C12H7Br3O (P-1): theory against experiment

Volume: experiment: 13.87 Å³/atom (293 K, diffraction) | calculated: r2SCAN+rVV10 12.91 Å³/atom